Computed values

1. LiAlSi2O6 [C2/c]: r²SCAN calculated E_g 6.5 eV
2. Mg3Sb2 [P-3m1]: PET-OMATPES (a learned potential that was trained on r2SCAN), at its own relaxed structure and not DFT's V/N 26 Å^3/atom [experiment: volume = 26.18 Å³/atom (diffraction)]
3. CeCoIn5 [P4/mmm]: HSEsol cell length a 4.630 Å, lattice parameter c 7.461 Å [experiment: a = 4.62, c = 7.56 Å (powder X-ray diffraction)]
4. α-Nb2C [Pnma, no. 62]: RPBE cell length a 11.012 Å, lattice constant b 3.115 Å, lattice parameter c 5.012 Å
5. chalcopyrite CuInS2 [I-42d, no. 122], r2SCAN-optimized structure: an optimally tuned hybrid with spin-orbit coupling calculated E_g 1.3 eV [experiment: band gap = 1.53 eV (chalcopyrite)]
6. B1 YbTe: MS2 (remark: the same as its TO mode, since it is a metal in this method) zone-center LO phonon frequency 128 cm⁻¹ [experiment: zone-centre LO phonon = 145 cm⁻¹ (IR)]
7. monoclinic NiP2: vdW-DF3-opt2 calculated min. direct gap 0.36 eV [experiment: optical gap = 0.73 eV (298 K)]
8. rock-salt VO [Fm-3m]: LDA cell length a 4.120 Å [experiment: a = 4.108 Å (cubic)]